Computed values

Calculations on InGaPSb (Pmm2, orthorhombic) ((100)-plane biaxial strain: +1.2%) with PBE yield an energy relative to the unstrained structure of 2.671 meV per atom and a mean in-plane stress (negative in compression) of 1.303 GPa. With revPBE, we obtain for t-HfO2 ((110)-plane biaxial strain: -1%) an energy relative to the unstrained structure of 2.886 meV per atom and a mean in-plane stress (negative in compression) of -3.864 GPa. Calculations on PtNiSi2 (Pmc21, orthorhombic) ((001)-plane biaxial strain: -0.75%) with PBE yield a maximum first-shell bond length around silicon of 2.762 Å and an out-of-plane strain ε⊥ for the (001) orientation of 0.620 %. With PBEsol, we obtain for Cs6AuCuO2 (P-6m2, hexagonal) ((0001) in-plane biaxial strain of +1%, no out-of-plane cell relaxation) an energy relative to the unstrained structure of 0.358 meV per atom. Calculations on CoAgCu2 (P4/mmm, tetragonal) (under 7.5 GPa pressure) with PET-OMat-S (machine-learned potential) yield a volume per atom of 12 Å³ per atom. Calculations on zinc-blende GaN (F-43m, cubic) (ε_[111] = -1.5%, uniaxial) with PBE yield a theoretical VBM–CBM gap of 1.5 eV. Experimentally, unstrained GaN (zincblende, F-43m) has a band gap of 3.3 eV (0 K). Calculations on InBaH3 (Pm-3m, cubic) with r2SCAN yield a theoretical VBM–CBM gap of 0.0 eV. Calculations on Sr2TiSnO6 (Pmm2, orthorhombic) (under 2.5 GPa pressure) with HSE06+D3(BJ)-ATM yield a theoretical direct gap Eg,dir of 4.330 eV. Calculations on CdZnW4O10 (Amm2, orthorhombic) with PBEsol yield a formation energy per atom of -1.6 eV atom⁻¹. Calculations on B1 ScN (shear strain of +3.38% between the [110] and [001] directions) with PW91 yield a min. optical phonon freq. at Γ (imag. as negative) of 280.9 cm⁻¹. Calculations on proustite Ag3AsS3 (ε_[0001] = +1.5%, uniaxial) with HSE06@PBE yield a theoretical VBM–CBM gap of 1.6 eV. As measured, unstrained Ag3AsS3 (proustite, R3c) has a band gap of 1.85 eV (powder, diffuse reflectance spectroscopy). Calculations on Sb2Te3 (R-3m, rhombohedral) ((0001)-plane biaxial strain: +2%) with PBE+D3(BJ) yield a unit-cell parameter a of 4.360 Å, a c of 29.18 Å, a crystallographic density Dx of 6.496 g/cm³, a mean nearest-neighbour distance of 3.054 Å, a shortest Te nearest-neighbour distance of 3.026 Å and a maximum first-shell bond length around tellurium of 3.168 Å. Experiment gives unstrained Sb2Te3 (rhombohedral, R-3m) a density of 6.5 g/cm³. Experiment gives unstrained Sb2Te3 (tellurantimony, tellurobismuthite type, R-3m) a = 4.25, c = 30.4 Å. Calculations on Cu2ZnHfO4 (P-3m1, trigonal) with PBE yield a formation energy per atom of -1.4 eV atom⁻¹. With PBEsol, we obtain for Pd3NiGe2Si2 (Pm) (+2% biaxial strain in the (001) plane) a unit-cell parameter a of 5.664 Å, a lattice parameter b of 3.534 Å, a c of 5.922 Å, a crystallographic density Dx of 8.117 g/cm³, a mean nearest-neighbour distance of 2.407 Å and a shortest Pd nearest-neighbour distance of 2.360 Å. Calculations on ordered NbAs0.25P0.75 (Cm, monoclinic) ((100)-plane biaxial strain: -0.8%) with PBE yield a maximum first-shell bond length around phosphorus of 2.562 Å and an out-of-plane strain ε⊥ for the (100) orientation of 0.787 %. With PBE+D3(BJ), we obtain for VHfSSe3 (P3m1, trigonal) (ε_[11-20] = +1%, uniaxial) a unit-cell parameter a of 3.528 Å, a c of 11.69 Å, a crystallographic density Dx of 6.533 g/cm³, a mean nearest-neighbour distance of 2.533 Å, a shortest Hf nearest-neighbour distance of 2.509 Å and a maximum first-shell bond length around hafnium of 2.648 Å. Calculations on C15 ScAl2 (Fd-3m) with CHGNet 0.3.0 (machine-learned potential) yield a volume per atom of 18 Å³ per atom. With SevenNet-0+D3(BJ) (machine-learned potential), we obtain for demicheleite-(Cl) (BiSCl) (Pnma) (-0.5% biaxial strain in the (001) plane) an energy relative to the unstrained structure of 0.108 meV per atom and a mean in-plane stress (negative in compression) of -0.134 GPa. Calculations on cuprite Cu2O with RPBE+D3 yield a theoretical direct gap Eg,dir of 0.437 eV. Experimentally, it has a band gap of 2.17 eV. Calculations on Mg5ZnSe6 (R3, rhombohedral) with LDA (remark: doubtful: it includes the strain energy of another functional's geometry) yield a formation energy per atom of -1.1 eV atom⁻¹. Calculations on lonsdaleite Si with LDA yield an aggregate compressional wave velocity VP of 8.630 km s⁻¹, a shear sound speed (polycrystalline) of 5.088 km s⁻¹ and an elastic Debye temperature θD of 619.1 K. Measurements on Si (Fd-3m) find a longitudinal speed of sound of 8.43 km/s (approximate) and a transverse speed of sound of 5.34 km/s. Measurements on Si (phase not stated) find a Debye temperature of 645 K (low-temperature value). Calculations on Gd3GaP3 (Pnma, orthorhombic) with PBE+U yield a volume per atom of 23 Å³ per atom. Calculations on GaY2N3 (P3m1) with PBE yield a bulk modulus B0 of 115 GPa. With RPBE, we obtain for perovskite KNiF3 ((001)-plane biaxial strain: -0.8%) (remark: doubtful; without LO-TO splitting) a highest-frequency Γ mode without LO–TO splitting of 391 cm⁻¹. Measurements on unstrained KNiF3 (cubic perovskite, Pm-3m) find a highest zone-centre phonon of 458 cm⁻¹ (highest of three infrared-active f1u modes, infrared absorption). With r2SCAN, we obtain for HfZr2TiN4 (Pmm2, orthorhombic) ((001)-plane biaxial strain: +1.5%) a maximum first-shell bond length around titanium of 2.286 Å and an out-of-plane strain ε⊥ for the (001) orientation of -0.999 %. Calculations on BaHgO2 (R-3m, rhombohedral) (ε_[1-100] = +2.4%, uniaxial) with PBE yield a unit-cell parameter a of 4.273 Å, a c of 19.52 Å, a crystallographic density Dx of 6.065 g/cm³, a mean nearest-neighbour distance of 2.185 Å, a shortest Hg nearest-neighbour distance of 1.998 Å and a maximum first-shell bond length around mercury of 1.998 Å. Experimentally, unstrained BaHgO2 (R-3m) has a = 4.099, c = 19.355 Å (powder, diffraction). With PBE+U, we obtain for Eu14Ga3As9P3 (R3) a highest spin magnetic moment among all atomic sites of 6.720 μB. Calculations on MoN (P63/mmc, hexagonal) ((0001)-plane biaxial strain: -0.8%) with PET-OMAD-S (machine-learned potential) yield an energy relative to the unstrained structure of 2.346 meV per atom and a mean in-plane stress (negative in compression) of -4.859 GPa. Calculations on ordered Sc0.75In0.25N (P-43m, cubic) with PBE yield a theoretical VBM–CBM gap of 2.2 eV. With B3LYP, we obtain for BaZrTi2O7 (Imma, orthorhombic) a theoretical VBM–CBM gap of 4.2 eV. Calculations on NbS2 (P-3m1) (+3% biaxial strain in the (0001) plane, other dimensions held) with optB88-vdW yield a mean density of states in a window of roughly ±0.2 eV centred on EF of 0.744 states/eV per atom, a Fermi velocity averaged over the Fermi surface of 3.767 10⁵ m/s, an energy relative to the unstrained structure of 20.77 meV per atom and a mean in-plane stress (negative in compression) of 5.115 GPa. With SCAN, we obtain for AlBNAs (P-6m2, hexagonal) ((0001)-plane biaxial strain: +1%) an effective mass of electrons of 0.27 mₑ.